Simulation summary

## NbI$_2$Cl$_3$ [No. 4]
HSE06 results
computed E$_{gap}$: 2.4 eV

## Li$_2$ZnI$_4$ (lithium zinc iodide) [No. 121]
r²SCAN+rVV10 results
volume: 34 A^3/atom
expt.: Li2ZnI4 (Pnma): volume = 31.79 Å³/atom (diffraction)